BaGa2As2 in P2_1/c, no. 14
functional: PET-OMat-S (machine-learned potential)
mean atomic volume: 26.9 Å3/atom
lab value: volume = 25.62 Å³/atom (200 K, diffraction)

CsCl-type ScAg
functional: DFT-PBE
mean atomic volume: 20.4 Å3/atom
lab value: volume = 19.86 Å³/atom (diffraction)

TaWC in P3m1, no. 156
functional: DFT-PBEsol
mean atomic volume: 12.9 Å3/atom

perovskite BaZrS3 in Pnma
functional: SevenNet-0 (machine-learned potential)
mean atomic volume: 25.5 Å3/atom

Mg3ICl5 in P31m, no. 157
functional: rev-vdW-DF2
mean atomic volume: 24.9 Å3/atom

RbK5F6 in C2/m, no. 12
functional: DFT-PBEsol
mean atomic volume: 19.2 Å3/atom

L12 Pd3Fe in Pm-3m, no. 221
functional: MACE-MPA-0 (machine-learned potential)
mean atomic volume: 14.8 Å3/atom

NbHfV2O8 in C222, no. 21
functional: DFT-PBEsol
mean atomic volume: 12.1 Å3/atom

SiC in Imm2, no. 44
functional: GFN1-xTB (tight binding)
mean atomic volume: 11.6 Å3/atom
lab value: SiC (R3m): volume = 10.36 Å³/atom (diffraction)

anatase TiO2 in I4_1/amd, no. 141
functional: DFT-PBE
mean atomic volume: 11.7 Å3/atom
lab value: volume = 11.36 Å³/atom (diffraction)

HfSnS4 in Imma, no. 74
functional: MACE-MPA-0 (machine-learned potential)
mean atomic volume: 23.9 Å3/atom

SnGeSi2O8 in Pm, no. 6
functional: DFT-PBEsol
mean atomic volume: 9.3 Å3/atom

In2AlP3 in Imm2, no. 44
functional: PET-OMAD-S (machine-learned potential)
mean atomic volume: 23.6 Å3/atom

TaNb4Ru5 in C2/m, no. 12
functional: DFT-PBEsol
mean atomic volume: 15.5 Å3/atom

SiGe3C4 in P-43m, no. 215
functional: GFN1-xTB (tight binding)
mean atomic volume: 12.1 Å3/atom

Ta3WO8 in C2/m
functional: PET-OMAD-S (machine-learned potential)
mean atomic volume: 11.5 Å3/atom

Mg2ZnSTe2 in P3m1, no. 156
functional: PET-OMAD-S (machine-learned potential)
mean atomic volume: 28.0 Å3/atom

YScTaNbO8 in P2, no. 3
functional: DFT-PBEsol
mean atomic volume: 12.0 Å3/atom

tetragonal PbTiO3 in P4mm, no. 99
functional: DFT-r2SCAN
remark: doubtful: it relaxed to a cell whose proportions differ from the given one's by over 8%
mean atomic volume: 12.9 Å3/atom
lab value: volume = 12.66 Å³/atom (90 K, diffraction)

InMo7 in Im-3m, no. 229
functional: DFT-PBE
mean atomic volume: 16.3 Å3/atom

Mg in Cmcm, no. 63
functional: MACE-MPA-0 (machine-learned potential)
mean atomic volume: 22.8 Å3/atom
lab value: Mg (P63/mmc): volume = 23.79 Å³/atom (diffraction)

PtNiGeSi in P21/m
functional: DFT-PBE
mean atomic volume: 14.6 Å3/atom

HfZrGe2O8 in I-4m2, no. 119
functional: MACE-MPA-0+D3(BJ) (machine-learned potential)
mean atomic volume: 11.9 Å3/atom

TaNi3 in Pmmn
functional: DFT-PBE
mean atomic volume: 12.4 Å3/atom
lab value: volume = 12.34 Å³/atom (diffraction)